Calculated properties

r2SCAN predicts that $\mathrm{As_{S}}$ (site 1 of 3) in wurtzstannite silver zinc tin sulfide (1 in every 16 substituted) has a lattice constant a of 7.794 Å, a lattice constant b of 7.189 Å, a lattice constant c of 6.615 Å, a mean distance from the doped site to its 4 nearest neighbours of 2.538 Å and a change in volume per atom of 0.849 %.
PBE gives wolframite-type ScNbO4 (space group P2/c) (remark: doubtful: it includes the strain energy of another functional's geometry) a formation energy of -3.1 eV per atom.
PBE+D3(BJ) gives a nanosheet of rhombohedral cadmium chloride (space group #166) (3L) an electron affinity of 4.3 eV.
PBE gives rhombohedral ordered MgSi$_{0.5}$Ge$_{0.5}$O$_{3}$ (space group #146) a volume of 10 Å³ per atom.
PBE gives AlBN2 (space group P-4m2) a mean electronic relative permittivity of 4.809, a long-wavelength refractive index (mean over directions) of 2.193 and a birefringence (extraordinary less ordinary index) of 0.007.
PBE predicts that tetragonal Sc$_{2}$InN$_{3}$ (space group #139) has a lattice constant a of 3.227 Å, a lattice constant c of 13.80 Å, a density of 5.702 g/cm³, a mean distance to the nearest neighbour of 2.232 Å and a shortest distance between two atoms of 2.207 Å.
PBE predicts that the (11$\bar{2}$0) face of delafossite silver aluminate (space group #166) (film 7.3 angstroms in thickness) has a calculated smallest direct gap of 1.390 eV.
PBE gives $\mathrm{Pb_{Sb}}$ (site 2 of 2) in a sheet of ordered Sb$_{2}$S$_{1.5}$Te$_{1.5}$ (1 in every 8 substituted) (remark: doubtful) a substitution energy of -0.1 eV.
BLYP predicts that Al3InP2AsSb (space group Pmm2) has a volume of 26 Å³ per atom.
SCAN gives neutral $\mathrm{Va_{O}}$ (next to 3 Mg and 1 Zn) in monoclinic ordered Mg$_{0.5}$Zn$_{0.5}$O (space group #8) ((10$\bar{1}$0) biaxial strain ε = -2%, 32-atom cell, relative to the pure elements) (remark: doubtful: it includes the strain energy of another functional's geometry) a formation energy of 5.9 eV.
PBE gives a (10-10) film of MnNbAs2 (about 9 Å thick) a work function of 4.7 eV.
PBE+D3(BJ) predicts that 3R-molybdenum diselenide has a bulk modulus of 56 GPa. In experiments on MoSe2 (P63/mmc), the bulk modulus is 45.7 GPa.
PBEsol gives the (11-20) surface of NiAs-type PtSn (space group P63/mmc) (4.1 Å film) a density of states within about 0.2 eV of the Fermi level of 0.545 states/eV per atom.
PBEsol gives a (10-10) film of ZrN (about 8 Å thick, with Mo for the outermost Zr) a mean distance to the nearest neighbour of 2.176 Å, a height between the outermost atoms of 6.436 Å and a distance from a replaced site to the nearest atom of the rest of the film of 2.108 Å.
EAM (force field) predicts that the (110) face of tetragonal Fe$_{4}$Ni (space group #87) (film 13.3 angstroms in thickness) has a surface energy of 1.8 J/m².
PBEsol gives Cu2AlN2I (space group I-4m2) a calculated band gap of 0.0 eV.
PBEsol gives trigonal HfTh$_{3}$Pd$_{12}$ (space group #164) a volume of 17 Å³ per atom.
PBE predicts that monoclinic SbNbSe$_{4}$ (space group #10) has a calculated band gap of 0.0 eV.
PBE gives $\mathrm{Sb_{W}}$ (site 2 of 2) in hexagonal tungsten mononitride (space group #194) (1 in every 16 substituted) a density of states within about 0.4 eV of the Fermi level of 0.353 states/eV per atom.
PET-OMAD-S (machine-learned potential) predicts that $\mathrm{As_{Si}}$ (next to 3 C) in rhombohedral CSi$_{3}$ (space group #160) (1 in every 21 substituted) has a substitution energy of 1.7 eV.
optB88-vdW predicts that the (110) face of fcc titanium (film 22.9 angstroms in thickness) has a density of states within about 0.2 eV of the Fermi level of 1.644 states/eV per atom.
PBE gives $\mathrm{P_{Se}}$ (next to 4 Cd) in trigonal MgCd$_{2}$Se$_{3}$ (space group #156) (1 in every 12 substituted) (remark: doubtful: the moment doesn't fit the electron count, so bands are partly filled on this k-mesh) a net spin moment of the cell of 0.554 μB and a largest spin moment on one atom of 0.114 μB.
r2SCAN gives the (001) face of orthorhombic PtSn$_{4}$ (space group #68) (film 6.5 angstroms in thickness) a work function of 4.3 eV. Experiment gives PtSn4 (orthorhombic PtSn4, Ccce) a work function of 4.7 eV (film, (010) face, photoemission secondary electron cut-off).
LDA predicts that neutral $\mathrm{Va_{Zn}}$ (site 2 of 2) in monoclinic ordered ZnGa$_{0.5}$Al$_{1.5}$O$_{4}$ (space group #8) (28-site supercell) has a net spin moment of the cell of 2 μB and a largest spin moment on one atom of 0.378 μB.